Simulation summary

1. orthorhombic CuBS$_2$ (Cmc2$_1$): HSE06 theoretical minimum vertical gap between the valence and conduction bands 1.91 eV [experiment: CuBS2 (I-42d): optical gap = 3.61 eV (at an unstated temperature, by diffuse reflectance, on a powder)]
2. monoclinic ordered Sr$_{0.5}$Ca$_{0.5}$UO$_4$ (P2$_1$/m): HSE06 theoretical minimum vertical gap between the valence and conduction bands 3.65 eV
3. trigonal ordered Mg$_{2.5}$Zn$_{1.5}$Ta$_2$O$_9$ (P3): HSE06 theoretical minimum vertical gap between the valence and conduction bands 5.43 eV, theoretical fundamental gap including spin–orbit effects 5.39 eV
4. tetragonal Li$_2$CdGeO$_4$ (I$\bar{4}$2m): HSE06 theoretical minimum vertical gap between the valence and conduction bands 4.08 eV
5. NaYS2 (R-3m): HSE06 theoretical minimum vertical gap between the valence and conduction bands 4.15 eV, theoretical fundamental gap including spin–orbit effects 3.19 eV [experiment: NaYS2 (R-3m): band gap = 4.01 eV (doped, band edge in photoluminescence excitation)]
6. Cu3VO4 (I-42m): PBE0 theoretical minimum vertical gap between the valence and conduction bands 2.72 eV, D$_{calc}$ 5.36 g cm⁻³ [experiment: optical gap = 1.17 eV (roughly, at an unstated temperature, by diffuse reflectance, on a powder)]
7. orthorhombic Zn$_4$(SH)S$_3$Cl (Pmn2$_1$): HSE06+D3 theoretical minimum vertical gap between the valence and conduction bands 3.27 eV, D$_{calc}$ 3.70 g cm⁻³, formation energy ΔE$_{cp}$ relative to the most competing phases 12 meV atom⁻¹
8. Mg6Sn7O20 (P-1): r2SCAN theoretical minimum vertical gap between the valence and conduction bands 3.15 eV
9. SbPS3 (P21/c): HSE06 theoretical minimum vertical gap between the valence and conduction bands 2.77 eV, theoretical fundamental gap including spin–orbit effects 2.54 eV
10. BaNi3Co2O10 (Cmcm), no spin: r2SCAN+U+rVV10 theoretical minimum vertical gap between the valence and conduction bands 1.69 eV
11. orthorhombic K$_2$SiO$_3$ (Cmce): HSE06 theoretical minimum vertical gap between the valence and conduction bands 6.09 eV
12. cubic ordered Mg$_{0.25}$Zn$_{0.75}$Te (P$\bar{4}$3m): HSE06 theoretical minimum vertical gap between the valence and conduction bands 2.37 eV [experiment: Mg0.25Zn0.75Te (alloy, F-43m): band gap = 2.4 eV (UV-vis-NIR transmittance)]